compound  space group  case  theory  remark  result  experiment
tetragonal manganese platinum antimonide MnPtSb  #131  -  DFT (LDA)  -  spin polarization P close to the Fermi level -24.70 %; largest atomic spin magnetic moment 4.105 μ_B  MnPtSb (F-43m): ordered moment 4.02 μB (for Mn, XMCD sum rules)
wurtzite MgO  P63mc  +1.6% uniaxial strain along [11-20], other dimensions held  DFT-PBEsol  -  frequency of the lowest Γ-point optical mode (negative values denote imaginary frequencies) 193.0 cm⁻¹; mean high-frequency relative permittivity 3.026  unstrained MgO (Fm-3m): electronic permittivity 2.95 (square of refractive index)
tetragonal potassium sodium bismuth fluoride K2NaBiF6  #123  1.5 GPa  DFT-PBEsol  -  volumetric strain -4.089 %  -
hexagonal MoSiC2  #186  -  DFT-PBEsol  -  electronic density of states near the Fermi level (within about 0.2 eV) 0.443 states/eV per atom  -
tetragonal Mn-Pt-Pd compound Mn2PtPd5  #123  -  PET-OMat-S (machine-learned potential)  -  formation energy -0.27 eV/atom  -
monoclinic indium aluminum nitride In6AlN7  #12  -  SevenNet-l3i5 (machine-learned potential)  -  frequency of the lowest Γ-point optical mode (negative values denote imaginary frequencies) -249.4 cm⁻¹  -
rhombohedral Ru2CB  #166  -  DFT-r2SCAN  -  mean atomic volume 10.1 Å^3/atom  -
trigonal MgZn3SeTe3  #156  3 GPa  DFT-PBEsol  -  harmonic mean of the directional hole effective masses 0.272 m0  -
orthorhombic Co-Cu-Al compound CoCu2Al3  #42  -  LDA (VWN)  -  electronic density of states near the Fermi level (within about 0.2 eV) 0.498 states/eV per atom  -
TiMo2Ni9  R3m  -1% uniaxial strain along [0001]  EAM (force field)  -  mean atomic volume 11.9 Å^3/atom  -
orthorhombic nickel tungsten silicide NiWSi4  #22  -  DFT-PBE  doubtful: it includes the strain energy of another functional's geometry  formation energy 0.01 eV/atom  -
MgNb2O6  P21212  -  HSE06@PBE  -  calculated minimum vertical band gap 5.028 eV  MgNb2O6 (Pbcn): optical gap 4.2 eV (single crystal, 15 K, optical absorption edge)
orthorhombic cadmium zinc oxide CdZn3O4  #38  -  WC  -  calculated minimum vertical band gap 0.233 eV  CdZn3O4 (alloy, P63mc): band gap 2.46 eV (film, near-band-edge luminescence)
monoclinic magnesium zinc oxide MgZnO2  #5  -  rigid-ion Morse (force field)  -  energy relative to the ordered C2/m structure 0.273 meV/atom  -
GaAlNAs  P3m1  -  DFT-PBEsol  -  mean atomic volume 16.1 Å^3/atom  -
orthorhombic copper nickel oxide Cu2NiO4  #74  -  DFT-PBE  -  electronic density of states near the Fermi level (within about 0.4 eV) 0.690 states/eV per atom  -
beta-indium monoselenide  -  -  PBEsol+D3(BJ)  -  mean atomic volume 27.6 Å^3/atom  -
tetragonal Sn2SSe  #123  in the unit cell of Cd2SSe  HSEsol  doubtful: the step to a band edge, which was taken from another method's bands, may not hold here  calculated E_gap 0.00 eV  -
monoclinic Mg2Cd6S3Se5  #8  -  MACE-MPA-0 (machine-learned potential)  -  frequency of the lowest Γ-point optical mode (negative values denote imaginary frequencies) 29.93 cm⁻¹  -
hexagonal lanthanum aluminum arsenide La2AlAs3  #187  in the unit cell of Y2AlAs3  DFT-r2SCAN  -  calculated E_gap 0.00 eV  -
monoclinic GeSi2N4  #9  -  DFT-PBEsol  -  calculated E_gap 3.39 eV  -
MgHfSi2O7  C2  -1.5% uniaxial strain along [010]  DFT-PBE  -  distance from hafnium to the furthest atom in its first coordination sphere 2.142 Å; mean lateral strain ε_lat 0.450 %  -
monoclinic Ni-Au-Ag compound Ni2AuAg  #12  FM  r2SCAN+rVV10  -  net spin moment 0.31 μB/atom  -
delafossite ScCuO2  R-3m  at 3 GPa  DFT-PBEsol  -  m_e* 0.63 m0  -
hexagonal InGaSSe  #187  -2% [0001] uniaxial strain  PBE+D3(BJ)  -  length of lattice vector a 3.813 Å; c-axis length 15.84 Å; ρ 4.922 g cm⁻³; mean nearest-neighbour (NN) spacing 2.508 Å; minimum first-shell coordination distance d_min of S 2.407 Å; distance from sulfur to the furthest atom in its first coordination sphere 2.407 Å  -
trigonal silver iron oxide Ag14Fe2O9  #147  -  PBE+U  -  net spin moment 0.00 μB/atom  -
cubic cesium strontium fluoride  #221  -  DFT-PBE  -  ρ 4.087 g cm⁻³; mean nearest-neighbour (NN) spacing 2.616 Å; length of lattice vector a 4.831 Å; average Sr-site bond length (6 nearest neighbors) 2.416 Å  a = 4.75 Å
trigonal hafnium tantalum niobium carbide HfTaNbC3  #156  -2% [0001] uniaxial strain  DFT-PBE  -  mean lateral strain ε_lat 0.512 %  -
SrCaTi2O6  P4/mmm  -  PET-OMat-S (machine-learned potential)  -  mean atomic volume 12.0 Å^3/atom  -
tetragonal sodium iron chromium oxide NaFeCrO4  #95  -  DFT-r2SCAN  -  largest atomic spin magnetic moment 3.970 μ_B  -
rhombohedral potassium lithium bismuth oxide KLi6BiO6  #166  -  GLLB-SC  -  m_e* 0.68 m0  -
tetragonal Rb2Cd2Cl3I3  #115  -  DFT-PBE  -  harmonic mean of the directional hole effective masses 0.631 m0  -